DFT results

Q: What does r²SCAN give for RhCo₂Ni in P4mm?
A: The net magnetic moment is 1.37 μB per atom.

Task: estimate the HSE result for a neutral Ti monovacancy (VTi) (site 2 of 3) in MgTi₅ in P6̄m2 (supercell size: 24 atoms).
Answer: density of states within about 0.4 eV of the Fermi level 0.735 states/eV per atom

Task: estimate the r²SCAN result for Y₆Co₃Pd₂AuC₃ in C2/m.
Answer: formation energy -0.62 eV per atom

Task: estimate the r²SCAN+D3(BJ) result for an atomically thin sheet of YInI₆ in C2 (2-layer-thick film).
Answer: cleavage energy 0.18 J/m²

Q: What does r²SCAN+SOC give for Ca₃Pd₂Ag in P4/mmm?
A: The density of states within about 0.4 eV of the Fermi level is 0.380 states/eV per atom.

Task: estimate the r²SCAN+D3(BJ) result for Al substituting for Nb (site 3 of 3) in 4H-NbSe2 in P-6m2 (1 in 12).
Answer: lattice constant a 3.466 Å, lattice constant c 25.38 Å, mean distance from the doped site to its 6 nearest neighbours 2.619 Å and change in volume per atom 0.567 %

Q: What does r²SCAN give for the Zr₃B₄ (010) surface in Immm (8.8 Å thick film)?
A: The work function is 4.12 eV.

Q: What does r²SCAN give for the (110) surface of B19 TiPt in Pmma (8.2 Å film)?
A: The density of states within about 0.2 eV of the Fermi level is 0.743 states/eV per atom.

Task: estimate the GGA-PBEsol result for a neutral Fe-on-Ni antisite (next to 4 Fe and 8 Ni) in CrFe2Ni5 in I4/mmm (32-atom cell, from the pure elements) (remark: doubtful).
Answer: formation energy 0.13 eV

Q: What does vdW-DF2 give for SrMgAl2Si2 in P-3m1?
A: The density of states within about 0.4 eV of the Fermi level is 0.299 states/eV per atom and the energy of mixing from SrMgSi4 and SrMgAl4 in the P6/mmm structure is -105.3 meV/atom.

Q: What does r²SCAN give for substitutional B on the C site (BC) in Ta₄NbC₄ in I4/m (1/16 substitution)?
A: The lattice constant a is 7.005 Å, the lattice constant c is 4.485 Å, the mean distance from the doped site to its 6 nearest neighbours is 2.233 Å and the change in volume per atom is 0.570 %.

Q: What does GGA-PBEsol give for CoPdNi₂ in P4/mmm?
A: The volume is 11.5 Å³ per atom.

Q: What does r²SCAN give for Al₇InB₂N₄As₆ in Pm?
A: The density of states within about 0.4 eV of the Fermi level is 0.165 states/eV per atom.

Q: What does r²SCAN give for the (001) surface of CrFe2Pd8 in C2/m (11.6 Å film) (remark: not the ground state)?
A: The surface energy is 1.82 J/m².

Task: estimate the GGA-PBEsol result for a neutral La monovacancy (VLa) in Ca₃La₂ in R3̄m (supercell of 35 atoms, under calcium-rich conditions).
Answer: formation energy 1.76 eV

Q: What does HSE give for substitutional Cl on the O site (ClO) (site 6 of 7) in La₃TaO₇ in P1̄ (1/28 substitution)?
A: The lattice constant a is 6.687 Å, the lattice constant b is 6.929 Å, the lattice constant c is 7.819 Å, the mean distance from the doped site to its 4 nearest neighbours is 2.837 Å and the change in volume per atom is 2.491 %.

Task: estimate the vdW-DF3-opt1 result for Pd₁₄CuBi in Amm2.
Answer: density of states within about 0.4 eV of the Fermi level 1.368 states/eV per atom

Task: estimate the LDA result for Ag substituting for Au (next to 5 Au and 6 Cu) in Au6Cu5 in Immm (1 in 18) (remark: doubtful: it includes the strain energy of another functional's geometry).
Answer: substitution energy 0.04 eV

Task: estimate the HSE result for substitutional Ag on the Cd site (AgCd) in Pb₃CdSSe₃ in P1 (1/4 substitution).
Answer: computed widest gap near the Fermi level 1.204 eV and computed gap between filled and empty levels 0.000 eV

Q: What does HSE give for In₂Al₂PAs₃ in P3m1?
A: The lattice constant a is 4.114 Å and the lattice constant c is 13.57 Å.

Measurements on TaS2 (P63/mmc) find a volume of 19.18 Å³/atom (diffraction).
Q: What does r²SCAN+D3(BJ) give for 2H-TaS2 in P63/mmc?
A: The volume is 19.6 Å³ per atom.

Q: What does GGA-PBEsol give for Co substituting for Fe in Hf2FeIr in Fm-3m (1 in 8)?
A: The substitution energy is -0.04 eV.

Q: What does AM05 give for neutral Ga on the Ni site (GaNi) (site 2 of 3) in La₂Ni₄GaSi₃ in P4̄m2 (relative to the pure elements, supercell of 30 atoms) (remark: doubtful: it includes the strain energy of another functional's geometry)?
A: The formation energy is 0.07 eV.

Task: estimate the LDA result for an atomically thin sheet of NiSe in P3̄m1 (4-layer-thick film).
Answer: cleavage energy 0.30 J/m²

Q: What does GGA-PBEsol give for the Co₄InS₈ (001) surface in F4̄3m (4.8 Å thick film)?
A: The net magnetic moment is 0.23 μB per atom.

Task: estimate the GGA-PBEsol result for Li substituting for Cu (site 3 of 4) in Mg3Cu8Zn in Cm (1 in 24).
Answer: density of states within about 0.4 eV of the Fermi level 0.372 states/eV per atom

Q: What does HSE06+D3(BJ) give for substitutional Rh on the Zr site (RhZr) in 1T-ZrTe₂ in P3̄m1 (1/9 substitution)?
A: The density of states within about 0.4 eV of the Fermi level is 0.163 states/eV per atom.

Q: What does r²SCAN give for Sb substituting for Sn (site 2 of 3) in Sn3Ge2 in F222 (1 in 18)?
A: The density of states within about 0.4 eV of the Fermi level is 0.169 states/eV per atom.

Q: What does PBEsol+SOC give for HoH₂O₂Cl in P2₁/m?
A: The net magnetic moment is 0.65 μB per atom.

Q: What does BEEF-vdW give for substitutional Sc on the Zn site (ScZn) in chalcopyrite-type ZnSnP₂ (1/10 substitution) (remark: doubtful: it includes the strain energy of another functional's geometry)?
A: The substitution energy is -0.29 eV.

Task: estimate the r²SCAN result for Sn₅CdTe₅Se in Cm.
Answer: formation energy -0.31 eV per atom

Q: What does r²SCAN give for ScGa₂AlN₄ in Ama2?
A: The onset of strong absorption (10 per μm) is 4.282 eV, the reflectance at 589 nm is 17.52 %, the refractive index at 589 nm is 2.440, the extinction coefficient at 589 nm is 0.000, the refractive index at 193 nm is 2.623 and the extinction coefficient at 193 nm is 1.850.